Simulation summary

We ran r2SCAN meta-GGA on Cu₂HfSe₃ (space group #12) and found that its calculated band gap is 0.74 eV.
When AgRuScY (space group #99) is calculated with vdW-DF2, the calculated band gap is 0.00 eV.
We ran DD-RSH-CAM on Al₂BaTe₄ (space group #66) and found that its calculated band gap is 2.66 eV.
We ran HSE06+D3(BJ) on AsGeInS (space group #156) and found that its calculated band gap is 1.09 eV.
In the lab, unstrained SrHfO3 (cubic perovskite, Pm-3m) shows a band gap of 6.1 eV. We ran HSE06 hybrid DFT on tetragonal SrHfO3 (space group I4/mcm) (+0.75% biaxial strain in the (110) plane) and found that its calculated band gap is 5.59 eV.
When Ge₂Mo₅Ti (space group #115) is calculated with TM, the calculated band gap is 0.00 eV.
When InAl2AsPSb (space group C2) is calculated with HSE06 hybrid DFT, the calculated band gap is 1.25 eV.
We ran HISS on Hf2Ti2Se5S3 (space group P1) and found that its calculated band gap is 0.99 eV.
When Mg₅SrTe₆ (space group #12) is calculated with HSE06 hybrid DFT, the calculated band gap is 1.59 eV.
When Br₃CsIn (space group #44) is calculated with r²SCANh, the calculated band gap is 3.69 eV.
When F₆MnRb₂V (space group #225) is calculated with M06, the calculated band gap is 4.13 eV.
We ran HSE12s on YRhNiB2C (space group I-4m2) and found that its calculated band gap is 0.00 eV.
When unstrained InP (zincblende, F-43m) is measured, the band gap is 1.42 eV. When cubic indium phosphide (space group #216) (uniaxial [110] strain of +1.6%) is calculated with DFT (PBEsol), the calculated band gap is 0.48 eV.
When S₂Sn₃Te (space group #164) is calculated with TM, the calculated band gap is 0.00 eV.
When As₂Ga₇Sb₅ (space group #160) is calculated with optB88-vdW, the calculated band gap is 0.00 eV.
We ran HSE06 hybrid DFT on Cu2AgAu (space group P2/m) (on the lattice of Pd2AgAu) and found that its calculated band gap is 0.00 eV.
When Ag₂GeHgS₂Te₂ (space group #5) (uniaxial [010] strain of -3%) is calculated with r²SCANh, the calculated band gap is 0.73 eV.
We ran HSE06 hybrid DFT on AgZn2AlS4 (space group I-42m) (on the lattice of NaZn2AlS4) and found that its calculated band gap is 2.90 eV.
We ran rVV10 on Pt₂S₃Se₃Zr (space group #156) (remark: doubtful: the gap is so narrow that the bands may be crossed or inverted) and found that its calculated band gap is 0.06 eV.
When Cd₂Hg₂MgS₅ (space group #44) is calculated with HSE06 hybrid DFT, the calculated band gap is 1.53 eV.
We ran HSE06 hybrid DFT on As₂B₅Bi₂Sb (space group #160) (+2% equibiaxial strain in (0001)) and found that its calculated band gap is 0.81 eV.
When Pb3Sn3S2Se4 (space group P-3m1) (+2.25% uniaxial strain along [1-100]) is calculated with HISS+SOC, the calculated band gap is 0.00 eV.
When LaCuGa2Al (space group I-4m2) (on the lattice of LaAgGa2Al) is calculated with DFT-LDA, the calculated band gap is 0.00 eV.
When RbSbSr (space group #129) (lattice fixed to that of RbSrAs) is calculated with DFT (PBEsol), the calculated band gap is 1.51 eV.